Calculated properties

GGA-PBEsol run on Ge₂Ni₂Pd₃SiV (Pm) finished: mean distance from Si to its 9 nearest neighbours = 2.465 Å, mean distance from Ge to its 9 nearest neighbours = 2.532 Å
r2SCAN meta-GGA run on Mg₆S₅Se (P3m1), Sb_Se, 1 out of 4 (remark: doubtful: the moment doesn't fit the electron count, so bands are partly filled on this k-mesh) finished: calculated widest gap near the Fermi level = 1.604 eV, calculated gap between filled and empty levels = 0.000 eV
GGA-PBEsol run on AsGaInN (P3m1) finished: density of states within about 0.4 eV of the Fermi level = 0.123 states/eV per atom
GGA-PBEsol run on gray antimony (Sb) finished: volume = 29.6 Å³ per atom [lab value: volume 29.96 Å³/atom (4 K, diffraction)]
GGA-PBEsol run on AsPSnZn (112̄0) (R3m), slab thickness = 6.2 Å (remark: doubtful: it includes the strain energy of another functional's geometry) finished: surface energy = 0.67 J/m²
AM05 run on GeMg₂O₆Sn (R3), Bi_Sn, 1 out of 4 finished: net spin moment of the cell = 0.936 μB, largest spin moment on one atom = 0.150 μB
PET-OMAD-S (machine-learned potential) run on TiAl2 (Cmmm) finished: volume = 15.6 Å³ per atom [lab value: volume 16.09 Å³/atom (diffraction)]
WC run on InPPd₅ (P4/mmm), Pd_P (q = 0), relative to the pure elements, supercell of 28 atoms (remark: doubtful: it includes the strain energy of another functional's geometry) finished: formation energy = 3.88 eV
vdW-DF-C09 run on InGaSe2, Pb substituting for In in a sheet, 1 in 9 (remark: doubtful) finished: work function = 4.65 eV
GGA-PBE run on LuNi2B2C (I4/mmm), Fe substituting for Ni, 10% Fe finished: density of states within about 0.4 eV of the Fermi level = 0.311 states/eV per atom
GGA-PBEsol run on CMoW (112̄0) (P3m1), slab thickness = 4.6 Å finished: density of states within about 0.2 eV of the Fermi level = 0.932 states/eV per atom
GGA-PBEsol run on alpha-quartz SiO2 (P3121), (0001) surface, 10.9 Å film finished: electron affinity = 4.65 eV [lab value: SiO2 (amorphous): electron affinity 0.9 eV (300 K, approximate)]